Computed values

B5AlSb3As3 in P3m1 by mTASK => calculated band gap 0.00 eV
Ba2SrY3Ag3Sn3 in Imm2, under biaxial strain of +1% in the (100) plane by SevenNet-l3i5 (machine-learned potential) => energy relative to the unstrained cell 0.520 meV/atom, mean in-plane stress, positive in tension 0.279 GPa
Ba2Y2O4IBr in P4mm by SevenNet-0 (machine-learned potential) => volume 23.9 Å³/atom
LuAu2Sn in Fm-3m by HSE06 => calculated band gap 0.00 eV
Zr2HgSn in P4/mmm by r2SCAN => formation energy -0.34 eV/atom
C6H14Cl4CoAs2 in P21/c by r2SCAN+D3(BJ) (remark: doubtful) => mean electron effective mass 6.35 m_e
Cu2GaAlS4 in I-4, [110] axis strained uniaxially by +3% by PBEsol => volume 18.4 Å³/atom
hexagonal tantalum diboride by WC => density of states within about 0.2 eV of the Fermi level 0.336 states/eV per atom, mean Fermi velocity 8.735 10⁵ m/s
Zr2Rh4NiPd in Cmmm by PET-OMat-S (machine-learned potential) => formation energy -0.66 eV/atom
ZrCoNi6 in P4/mmm by AM05 => density of states within about 0.2 eV of the Fermi level 1.294 states/eV per atom, spin polarisation near the Fermi level -71.09 %, largest spin moment on one atom 1.897 μB
KZn2I5 in C2 by HSE06 => formation energy -1.03 eV/atom
Cs4Au2AsP in Amm2, -2.4% strain along [100], no Poisson relaxation by GLLB-SC => hole mass (harmonic mean over directions) 1.204 m_e
La3Au2Sn4 in C2/m by SevenNet-0 (machine-learned potential) (remark: without LO-TO splitting) => highest zone-center phonon frequency 160 cm-1
HfPdCdAl in F-43m by r2SCAN => density of states within about 0.2 eV of the Fermi level 0.337 states/eV per atom, mean Fermi velocity 7.000 10⁵ m/s, shear modulus (Hill average) 22.59 GPa, Young's modulus (Hill average) 64.17 GPa, elastic constant C11 142.3 GPa, elastic constant C12 130.1 GPa
ordered Hf0.5Ti0.5Au in C2/m, [100] axis strained uniaxially by +3.6% by PBEsol => net magnetic moment 0.33 μB/atom
Sr2MoO5 in C2 by r2SCAN => formation energy -2.81 eV/atom
Ag2GeSiTe4 in Fmm2 by PET-OMat-S (machine-learned potential) => lowest optical phonon at the zone centre (negative if imaginary) 28.98 cm⁻¹
Rb3FeH6 in Fm-3m by MACE-MPA-0 (machine-learned potential) => bulk modulus 26 GPa
CeCoNiAs2 in P4/nmm by MACE-MPA-0 (machine-learned potential) (remark: without LO-TO splitting) => highest zone-center phonon frequency 253 cm-1
L12 Pt3Ag in Pm-3m by EAM (force field) => volume 15.1 Å³/atom; vs measured: volume 14.83 Å³/atom (diffraction)
ScAg5 in C2/m by HSE06 => density of states within about 0.2 eV of the Fermi level 0.392 states/eV per atom
α-Sr2VO4 in I4/mmm, -1.5% biaxial strain in the (100) plane, other dimensions held by r2SCAN => calculated band gap 0.00 eV; vs measured: Sr2VO4 (I4/mmm): band gap 0.2 eV (film, optical conductivity)
C6N6O3 in P21 by r2SCAN+D3(BJ) (remark: doubtful) => hole mass (harmonic mean over directions) 5.141 m_e
Ti5Pt4NiGe5 in R3m, at 6 GPa by r2SCAN => lattice constant a 4.118 Å, lattice constant c 50.49 Å, density 9.687 g/cm³, mean distance to the nearest neighbour 2.495 Å, shortest distance from Ni to its first shell of neighbours 2.377 Å, longest distance from Ni to its first shell of neighbours 2.489 Å